{"compound": "C6H15N3O7", "space_group": "P21", "method": "HISS", "calculated direct gap Eg,dir [eV]": 6.271}
{"compound": "Mg3P2O8", "space_group": "Cmce", "method": "HSE06", "calculated direct gap Eg,dir [eV]": 7.501}
{"compound": "scandium(III) sulfide (Sc2S3)", "space_group": "Fddd", "method": "LC-ωPBE", "calculated direct gap Eg,dir [eV]": 6.737, "experiment": "band gap 2.8 eV"}
{"compound": "double perovskite Ba2MgUO6", "system": "+1% biaxial strain in the (111) plane", "method": "r2SCAN", "calculated direct gap Eg,dir [eV]": 2.303}
{"compound": "CsTaAs2O8", "space_group": "C2/m", "system": "-0.5% biaxial strain in the (010) plane", "method": "LC-ωPBE", "calculated direct gap Eg,dir [eV]": 10.78}
{"compound": "famatinite-type In3GaAs4", "space_group": "I-42m", "system": "-1.5% uniaxial strain along [001]", "method": "HSE06", "calculated direct gap Eg,dir [eV]": 0.542, "experiment": "unstrained In0.75Ga0.25As (alloy, F-43m): band gap 0.57 eV (12 K, band-to-band photoluminescence peak)"}
{"compound": "CdGe2O5", "space_group": "P-1", "method": "AK13", "calculated direct gap Eg,dir [eV]": 3.013}
{"compound": "Na2LiSbS4", "space_group": "I-4", "system": "on the lattice of Na2LiSbSe4", "method": "WC", "calculated direct gap Eg,dir [eV]": 2.045}
{"compound": "Bi2YS4Cl", "space_group": "C2/m", "system": "at 1.5 GPa", "method": "WC", "calculated direct gap Eg,dir [eV]": 1.887}
{"compound": "In7Te10", "space_group": "R32", "system": "+1.5% biaxial strain in the (0001) plane", "method": "HSE06", "calculated direct gap Eg,dir [eV]": 1.743}
{"compound": "Cd7S5SeTe", "space_group": "R3m", "method": "HSE06", "calculated direct gap Eg,dir [eV]": 0.728}
{"compound": "Pb3CdSSe3", "space_group": "Imm2", "system": "-1% uniaxial strain along [100]", "method": "M06-SX", "calculated direct gap Eg,dir [eV]": 1.720}
{"compound": "RbLiSe", "space_group": "P4/nmm", "system": "-2.4% uniaxial strain along [100]", "method": "PBE0@PBE", "calculated direct gap Eg,dir [eV]": 4.140}
{"compound": "Tl2TaSCl5", "space_group": "I4mm", "method": "DD-RSH-CAM", "calculated direct gap Eg,dir [eV]": 4.357}
{"compound": "Ca2Al2Te5", "space_group": "P-3m1", "method": "HSE06+D3", "calculated direct gap Eg,dir [eV]": 1.070}
{"compound": "Hf2N2Se", "space_group": "Immm", "method": "PBEsol", "calculated direct gap Eg,dir [eV]": 1.850}
{"compound": "indium nitride (InN)", "space_group": "P4_2/mnm", "system": "-1% biaxial strain in the (001) plane", "method": "r2SCAN", "calculated direct gap Eg,dir [eV]": 0.174, "experiment": "unstrained InN (P63mc): band gap 0.7 eV (300 K, direct)"}
{"compound": "Cd2Al2S4Se", "space_group": "P-3m1", "method": "HSE06+D3(BJ)", "calculated direct gap Eg,dir [eV]": 1.477}
{"compound": "chalcopyrite zinc germanium arsenide", "system": "at 0.5 GPa", "method": "PBEsol", "calculated direct gap Eg,dir [eV]": 0.190, "experiment": "ZnGeAs2 (I-42d) at ambient pressure: band gap 1.15 eV"}
{"compound": "C8H8BrNO2", "space_group": "P2_1", "system": "at 1 GPa", "method": "DD-RSH-CAM", "calculated direct gap Eg,dir [eV]": 5.189}
{"compound": "Li2MgCdN2", "space_group": "R3m", "method": "r2SCAN", "calculated direct gap Eg,dir [eV]": 0.873}
{"compound": "Li3PSe4", "space_group": "I-42m", "method": "HSE06", "calculated direct gap Eg,dir [eV]": 3.024, "hole effective mass (harmonic mean over directions) [m_e]": 1.024}
{"compound": "defect chalcopyrite mercury gallium selenide", "system": "+3% uniaxial strain along [001], other dimensions held", "method": "PBEsol", "calculated direct gap Eg,dir [eV]": 0.899, "experiment": "unstrained HgGa2Se4 (thiogallate, I-4): smallest direct gap 1.95 eV (300 K, optical)"}
{"compound": "InGeS3", "space_group": "C2/m", "system": "at 1.5 GPa", "method": "evGW0@r2SCAN", "calculated direct gap Eg,dir [eV]": 2.327}
{"compound": "C7H4Cl2O", "space_group": "P2_1", "system": "+1.5% biaxial strain in the (001) plane", "method": "LDA", "calculated direct gap Eg,dir [eV]": 2.702}
{"compound": "COTe", "space_group": "R3m", "system": "+2% uniaxial strain along [11-20]", "method": "vdW-DF-cx", "calculated direct gap Eg,dir [eV]": 2.990}
{"compound": "lanthanum yttrium oxide (LaYO3)", "space_group": "R-3", "system": "at 6 GPa", "method": "WC", "calculated direct gap Eg,dir [eV]": 4.359}
{"compound": "YGaB2O6", "space_group": "R-3", "method": "HSE06", "calculated direct gap Eg,dir [eV]": 7.192}
{"compound": "AgGaS2", "space_group": "P3m1", "system": "+3% uniaxial strain along [11-20], other dimensions held", "method": "GLLB-SC", "calculated direct gap Eg,dir [eV]": 1.718, "experiment": "unstrained AgGaS2 (I-42d): band gap 2.7 eV (300 K, thermal gap)"}
{"compound": "Na2PbSiSe4", "space_group": "I-42m", "method": "LAK", "calculated direct gap Eg,dir [eV]": 1.859}
{"compound": "In2AlGa2P4As", "space_group": "Cm", "system": "+1.2% uniaxial strain along [100]", "method": "HSE06", "calculated direct gap Eg,dir [eV]": 1.856, "E_strained − E_unstrained [meV per atom]": 1.269, "stress along the uniaxial loading direction (positive for tension) [GPa]": 1.493}
{"compound": "phosphorus trifluoride (PF3)", "space_group": "Ama2", "system": "+1.5% biaxial strain in the (100) plane", "method": "LC-ωPBE", "calculated direct gap Eg,dir [eV]": 13.43}